Simulation summary

trigonal MgZn2O3 (P3m1), +3% (0001) biaxial strain, out-of-plane dimension fixed
functional: optB88-vdW
energy relative to the unstrained cell: 18.68 meV/atom
mean in-plane stress, positive in tension: 7.730 GPa

trigonal ordered YTlS0.5Se1.5 (P3m1)
functional: PET-OMAD-S (machine-learned potential)
volume: 27 Å³/atom

trigonal Ru3IrNi2 (P3m1)
functional: GGA-PBEsol
remark: without LO-TO splitting
highest zone-center phonon frequency: 281 cm-1

monoclinic Na2TlInBr4 (P2/m), under uniaxial strain of -3% in the [100] direction
functional: HSE
theoretical smallest direct gap: 3.451 eV
energy relative to the unstrained cell: 1.468 meV/atom
uniaxial stress, positive in tension: -0.476 GPa

orthorhombic Na3VS2Se2 (Cmm2)
functional: r²SCAN+D3(BJ)-ATM
mean electronic relative permittivity: 2.477
long-wavelength refractive index (mean over directions): 1.574

ScIn2AlN4 (R3m)
functional: MACE-MPA-0 (machine-learned potential)
shear modulus (Hill average): 103.1 GPa
Young's modulus (Hill average): 261.8 GPa
elastic constant C11: 346.8 GPa
elastic constant C12: 140.4 GPa
elastic constant C13: 89.99 GPa
elastic constant C33: 374.2 GPa

orthorhombic SrN6 (Fddd), at 5 GPa
functional: AM05
theoretical band gap: 3.5 eV

orthorhombic Hf2TiZr6Ag3 (Cmmm)
functional: r²SCAN
longest distance from Ti to its first shell of neighbours: 3.129 Å

Na3TeF (Pm-3m)
functional: HLE16
theoretical smallest direct gap: 3.829 eV

orthorhombic Mn2GeSe4 (Cmmm)
functional: HSE
remark: not the ground state
shear modulus (Hill average): 31.43 GPa
Young's modulus (Hill average): 78.32 GPa
largest spin moment on one atom: 4.535 μB
Poisson's ratio (Hill average): 0.246
longitudinal speed of sound in a polycrystal: 4.204 km/s
transverse speed of sound in a polycrystal: 2.440 km/s

Li2PdF3Cl (Amm2)
functional: HISS
volume: 14 Å³/atom

orthorhombic IrCuAl2 (Cmme)
functional: r²SCAN
density of states within about 0.2 eV of the Fermi level: 0.075 states/eV per atom

orthorhombic NaKAuAs (Ama2)
functional: SCAN+rVV10
volume: 26 Å³/atom

AlSb (P63/mmc), +2% biaxial strain in the (0001) plane, other dimensions held
functional: r²SCAN
remark: without LO-TO splitting
highest zone-center phonon frequency: 290 cm-1
observed: unstrained AlSb (F-43m): highest zone-centre phonon = 319 cm⁻¹ (infrared reststrahlen reflectivity)

RuCoNiAl3 (P4mm)
functional: WC
density of states within about 0.2 eV of the Fermi level: 0.393 states/eV per atom

SrGa2Te4 (Cccm)
functional: r²SCAN+SOC
volume: 34 Å³/atom
observed: volume = 32.54 Å³/atom (diffraction)

chalcopyrite cadmium germanium phosphide (I-42d), biaxially strained by -3% in the (110) plane
functional: GGA-PBEsol
energy relative to the unstrained cell: 17.78 meV/atom
mean in-plane stress, positive in tension: -4.324 GPa

rhombohedral zinc silicon nitride (R-3m)
functional: WC
hole mass (harmonic mean over directions): 0.673 m_e

rhombohedral ordered GeS0.375Se0.125Te0.5 (R-3m)
functional: rev-vdW-DF2
formation energy: -0.2 eV/atom

HfSe2 (Fddd)
functional: r²SCAN
highest zone-centre vibration of the computed cell: 243.5 cm⁻¹

trigonal W2MoGeC4 (P3m1), biaxially strained by +0.5% in the (11-20) plane
functional: DFT-LDA
density of states within about 0.2 eV of the Fermi level: 0.527 states/eV per atom

MgNbGa2 (P4/mmm)
functional: r²SCAN
formation energy: -0.2 eV/atom

trigonal ordered Ga2.5Al0.5NP2 (P3m1), biaxially strained by -0.8% in the (11-20) plane
functional: HSEsol
theoretical band gap: 0.2 eV

monoclinic PB3O6 (C2)
functional: HSE
theoretical smallest direct gap: 6.142 eV

Mg5InZn (P4/mmm)
functional: GGA-PBEsol
lowest optical phonon at the zone centre (negative if imaginary): 89.82 cm⁻¹
resistivity from phonons at 300 K (in the basal plane): 6.868 μΩ cm
resistivity from phonons at 300 K (along c): 6.326 μΩ cm
electron-phonon coupling constant λ: 0.339
electrons' mean free path at 300 K: 16.30 nm

TiVGe (P4/nmm)
functional: r²SCAN
lattice constant a: 3.569 Å
lattice constant c: 7.041 Å
density: 6.347 g/cm³
mean distance to the nearest neighbour: 2.572 Å

monoclinic Cu2CoCrO4 (C2/m)
functional: MGGAC
remark: doubtful: the run may have ended in a false, metastable or unconverged electronic or spin state
net magnetic moment: 0.2 μB/atom

hexagonal Mg2CdBN3 (P63/mmc)
functional: PET-OMat-S (machine-learned potential)
shear modulus (Hill average): 30.19 GPa
Young's modulus (Hill average): 81.94 GPa
elastic constant C11: 135.8 GPa
elastic constant C12: 94.77 GPa
elastic constant C13: 45.92 GPa
elastic constant C33: 216.6 GPa

Zr3CN2 (Cm), on the lattice of Nb3CN2
functional: r²SCAN
electron-phonon coupling constant λ: 0.698
electrons' mean free path at 300 K: 3.203 nm

monoclinic ordered Sr0.5Ca0.5TiF5 (C2)
functional: HSE
net magnetic moment: 0.1 μB/atom

cubic Rh7Ga (Fm-3m), under uniaxial strain of +2.4% in the [001] direction
functional: PET-MAD-S 1.6 (machine-learned potential)
lowest optical phonon at the zone centre (negative if imaginary): 78.89 cm⁻¹

tetragonal TaAgPtPd (I-4m2)
functional: SevenNet-0 (machine-learned potential)
elastic constant C44: 79.66 GPa
Poisson's ratio (Hill average): 0.389
longitudinal speed of sound in a polycrystal: 4.535 km/s
transverse speed of sound in a polycrystal: 1.933 km/s
elastic Debye temperature: 257.3 K